OFR2 run on FeRuSnZr (P4̄3m, cubic) finished: density of states within about 0.4 eV of the Fermi level = 0.320 states/eV per atom
DFT-PBEsol run on Fe₅Ga₃ (Cmmm, orthorhombic), neutral Fe vacancy (site 1 of 3), 32-atom cell, Fe-rich finished: formation energy = 1.48 eV
PET-OMAD-S (machine-learned potential) run on AgAu₂Te₄ (C2/c, monoclinic), neutral interstitial Au, 28-atom cell, from the pure elements finished: formation energy = 0.38 eV
DFT-r2SCAN run on Cs3InBr4 (I4/mmm) finished: volume = 45.8 Å³/atom
DFT-PBEsol run on Al₅As₂P₂Sb (Cm, monoclinic), Sn replacing Al (next to 1 As and 3 P), 1 in 15 finished: calculated gap between filled and empty levels = 0.000 eV
DFT-PBEsol run on Ga₄N₃P (R3m, rhombohedral), (112̄0)-oriented surface, 6.7 Å film finished: ionization potential = 5.21 eV
DFT (LDA) run on ordered GeSe₀.₂₅Te₀.₇₅ (Pmc2₁, orthorhombic), Sb replacing Ge (next to 1 Se), 12.5% Sb finished: calculated gap between filled and empty levels = 0.000 eV
DFT-r2SCAN run on Ge₂Sn (C2/m, monoclinic) finished: formation energy = 0.05 eV/atom
DFT-r2SCAN run on O₇Si₃Zn (Cc, monoclinic), B replacing Si (site 2 of 3), 1 in 12 finished: lattice constant a = 6.886 Å, lattice constant b = 7.827 Å, lattice constant c = 9.077 Å, mean distance from the doped site to its 4 nearest neighbours = 1.495 Å, change in volume per atom = -2.114 %
DFT-PBEsol run on GdVO4 (I41/amd) finished: lattice constant a = 7.187 Å, lattice constant c = 6.293 Å, density = 5.562 g/cm³, mean distance to the nearest neighbour = 1.811 Å, mean distance from Gd to its 8 nearest neighbours = 2.385 Å [lab value: a = 7.18, c = 6.33 Å (powder XRD), density = 5.47 g/cm³ (single crystal)]
DFT-r2SCAN run on GaNi₆W (P4/mmm, tetragonal), neutral W vacancy, 32-atom cell finished: density of states within about 0.4 eV of the Fermi level = 0.709 states/eV per atom
PBEsol+SOC run on U2O2Te (I4/mmm), (101) surface, 7.4 Å film (remark: doubtful) finished: density of states within about 0.2 eV of the Fermi level = 1.823 states/eV per atom
PET-MAD-S 1.6 (machine-learned potential) run on Bi₃Cs₄Na₄SbTl₄ (R3m, rhombohedral) finished: formation energy = -0.40 eV/atom
r2SCAN+SOC run on N₅Nb₄ (I4/m, tetragonal), (110)-oriented surface, 19.3 Å film (remark: doubtful: it includes the strain energy of another functional's geometry) finished: surface energy = 2.33 J/m2
DFT-PBEsol run on MnCo3Pt7Ni5 (Imm2), Al substituting for Pt (site 4 of 7), 7.14% Al finished: lattice constant a = 3.761 Å, lattice constant b = 3.777 Å, lattice constant c = 28.46 Å, mean distance from the doped site to its 12 nearest neighbours = 2.565 Å, change in volume per atom = -0.809 %
MACE-MPA-0 (machine-learned potential) run on NiPd₅ (R32, rhombohedral) (remark: without LO-TO splitting) finished: highest zone-center phonon = 211 cm-1
DFT-PBEsol run on F₂ORe, freestanding sheet finished: work function = 6.94 eV
DFT-PBEsol run on K2NaScF6 (I4/m) finished: volume = 15.0 Å³/atom [lab value: K2NaScF6 (Fm-3m): volume = 15.20 Å³/atom (diffraction)]
DFT-r2SCAN run on In₂SbTi₅ (I4/mmm, tetragonal), neutral Sb antisite on the Ti site (next to 4 In, 2 Sb and 6 Ti), 32-atom cell finished: mean outward shift of the defect site's first shell of neighbours = 0.029 Å, largest shift of a host atom = 0.198 Å
DFT-HSE06 run on ordered GaAs₀.₇₅Sb₀.₂₅ (I4̄2m, tetragonal), neutral As vacancy (site 1 of 2), 32-atom cell finished: calculated widest gap near the Fermi level = 0.232 eV, calculated gap between filled and empty levels = 0.000 eV [lab value: GaAs0.75Sb0.25 (alloy, F-43m): band gap = 1.08 eV (film, 300 K, photoemission)]
HISS+SOC run on AgAuIn (I4mm, tetragonal), (100)-oriented surface, 10.7 Å film finished: work function = 4.43 eV
DFT-HSE06 run on AgMg₆Ni₂ (C2/m, monoclinic) finished: calculated band gap = 0.00 eV
DFT-r2SCAN run on Ga₂PdSc₃, (101)-oriented film, about 9 Å thick ({310} on the underlying cubic axes) finished: work function = 3.64 eV
DFT-HSE06 run on SrCaAg2As2 (P-3m1) finished: calculated widest gap near the Fermi level = 0.387 eV, calculated gap between filled and empty levels = 0.387 eV
DFT-PBEsol run on Hf₂Pd₉Zr (P4/mmm, tetragonal), neutral Pd vacancy (site 4 of 4), 24-atom cell (remark: doubtful: the average over energy may be far from the value at the Fermi level itself, and can even change the other way) finished: density of states within about 0.4 eV of the Fermi level = 0.439 states/eV per atom
DFT-r2SCAN run on Co₂HfSc (P4/mmm, tetragonal), (110)-oriented surface, 8.8 Å film finished: magnetic moment = 0.28 μB/atom
DFT-r2SCAN run on MgY8S4 (I4/m) (remark: doubtful: it includes the strain energy of another functional's geometry) finished: formation energy = -1.38 eV/atom
r2SCAN+SOC run on CaPt3Al2 (P6/mmm), neutral Pt vacancy, 36-atom cell finished: density of states within about 0.4 eV of the Fermi level = 0.299 states/eV per atom
PET-OMat-S (machine-learned potential) run on V2MoAu (P4/nmm) finished: bulk modulus = 177 GPa
Stillinger-Weber (force field) run on Cd₃Hg₂S₃Se₂ (C2, monoclinic) finished: volume = 26.1 Å³/atom
mBEEF run on Hf₂S₄Se₂Ti (P3̄m1, trigonal), As replacing Se, 1 in 8 (remark: doubtful: it includes the strain energy of another functional's geometry) finished: substitution energy = 2.27 eV
DFT (LDA) run on AsSb₃Sn₂Zn₂ (C2, monoclinic), Bi replacing Sb (site 1 of 2), 1 in 12 finished: calculated gap between filled and empty levels = 0.000 eV